Simulation summary

Al2InNAs2 (#119), +1% biaxial strain parallel to (001)
functional: PET-OMat-S (machine-learned potential)
volume: 19.8 A^3/atom

A15 V3Sb
functional: PW91
volume: 15.0 A^3/atom
experiment: volume 14.71 Å³/atom (diffraction)

Nb (Im-3m), at 12 GPa
functional: PBEsol
volume: 16.5 A^3/atom
experiment: Nb (Im-3m) at ambient pressure: volume 18.56 Å³/atom (diffraction)

Ti2TaWN2 (P4mm)
functional: PBEsol
volume: 12.0 A^3/atom

RbLaO2 (R-3m), at 7.5 GPa
functional: LDA
volume: 17.4 A^3/atom
experiment: RbLaO2 (R-3m) at ambient pressure: volume 19.82 Å³/atom (diffraction)

zinc-blende InP, -1.5% biaxial strain parallel to (111)
functional: PBE
volume: 25.7 A^3/atom
experiment: unstrained InP (F-43m): volume 25.03 Å³/atom (diffraction)

zircon-type ScAsO4 (#141)
functional: PBEsol
volume: 11.6 A^3/atom

ordered Ge0.25Si0.75 (#156), uniaxially strained by -1% along [0001]
functional: PBEsol
volume: 20.4 A^3/atom

CuNa2KO2 (#107), at 4 GPa
functional: PBEsol
volume: 15.1 A^3/atom

InI (#63)
functional: revTPSS
volume: 35.5 A^3/atom
experiment: volume 37.20 Å³/atom (diffraction)

Al3Pt2 (#164), uniaxially strained by +0.5% along [0001]
functional: PBEsol
volume: 15.9 A^3/atom

LiF (Fm-3m), at 5 GPa
functional: r2SCAN+D3(BJ)
volume: 7.6 A^3/atom
experiment: LiF (Fm-3m) at ambient pressure: volume 8.17 Å³/atom (diffraction)

half-Heusler CoTiAs
functional: LDA
volume: 13.8 A^3/atom

silver subfluoride (Ag2F) (#164)
functional: PBEsol
volume: 14.4 A^3/atom
experiment: volume 14.56 Å³/atom (diffraction)

Zn3Ni (#123)
functional: PBEsol
volume: 12.7 A^3/atom

CaB6 (#221)
functional: PET-OMAD-S (machine-learned potential)
volume: 10.0 A^3/atom
experiment: volume 10.17 Å³/atom (diffraction)

CsCl-type CuPd
functional: PBEsol
volume: 13.0 A^3/atom
experiment: volume 13.34 Å³/atom (diffraction)

rock-salt NaF (#225)
functional: PBEsol
volume: 12.4 A^3/atom
experiment: volume 12.44 Å³/atom (303 K, diffraction)

alpha-NiS (P63/mmc), at 15 GPa
functional: r2SCAN
volume: 12.1 A^3/atom
experiment: NiS (P63/mmc) at ambient pressure: volume 13.71 Å³/atom (300 K, diffraction)

2H-InCuO2, at 4 GPa
functional: LDA
volume: 12.9 A^3/atom
experiment: InCuO2 (R-3m) at ambient pressure: volume 13.60 Å³/atom (diffraction)

GaAg3 (#164)
functional: optB86b-vdW
volume: 17.0 A^3/atom

palladinite (PdO)
functional: RPBE
volume: 13.3 A^3/atom
experiment: volume 12.23 Å³/atom (diffraction)

wurtzite BP (P63mc), +0.8% biaxial strain in the (11-20) plane
functional: GFN1-xTB (tight binding)
volume: 12.1 A^3/atom
experiment: unstrained BP (F-43m): volume 11.68 Å³/atom (diffraction)

NbTa2C3 (#139)
functional: MACE-MPA-0 (machine-learned potential)
volume: 11.3 A^3/atom